{"compound": "ordered Mg₀.₂₅Cd₀.₂₅Zn₀.₅", "space_group": "Cmmm, #65", "method": "HSE06", "calculated E_g [eV]": 0.0}
{"compound": "Al₅P₂As₂Sb", "space_group": "R3m, #160", "method": "r2SCAN", "remark": "without LO-TO splitting", "highest optical phonon frequency at Γ [cm⁻¹]": 454}
{"compound": "Ca2BiIO6", "space_group": "R3", "method": "LC-ωPBE", "lowest ω_opt(Γ) (< 0 if imaginary) [cm⁻¹]": 96.69}
{"compound": "PNO", "space_group": "Cc, #9", "system": "ε_biax = +2% in the (001) plane", "method": "HSE06+BSE", "electron–hole binding energy of the lowest direct excitonic state [eV]": 1.526, "energy of the lowest optically active exciton [eV]": 5.827, "refractive index at λ = 589 nm from the Bethe–Salpeter equation": 1.862}
{"compound": "RbAgTe", "space_group": "P6₃/mmc, #194", "method": "PBEsol", "E_f [eV per atom]": -0.6}
{"compound": "GeSb2Se4", "space_group": "R-3m", "method": "r2SCAN", "calculated E_g [eV]": 0.3}
{"compound": "cubic BaFeO₃", "system": "ε_biax = -1.2% in the (111) plane", "method": "LAK", "volume per atom [Å³/atom]": 12, "lab value": "unstrained BaFeO3 (R3m): volume = 13.08 Å³/atom (293 K, diffraction)"}
{"compound": "ordered MoS₁.₅Se₀.₅", "space_group": "Pm, #6", "method": "vdW-DF-C09", "volume per atom [Å³/atom]": 18}
{"compound": "chalcopyrite AGSe", "method": "MACE-MPA-0 (machine-learned potential)", "volume per atom [Å³/atom]": 26, "lab value": "volume = 24.42 Å³/atom (diffraction)"}
{"compound": "ordered AlP₀.₂₅Sb₀.₇₅", "space_group": "R3m, #160", "method": "PET-OMAD-S (machine-learned potential)", "lowest ω_opt(Γ) (< 0 if imaginary) [cm⁻¹]": 40.54}
{"compound": "SiC", "space_group": "C2/m", "system": "-1.2% uniaxial strain along [100]", "method": "HSE06", "lowest ω_opt(Γ) (< 0 if imaginary) [cm⁻¹]": 228.2}
{"compound": "Sn6Si3Ge", "space_group": "R3m", "method": "PBE0", "calculated direct band gap [eV]": 0.770}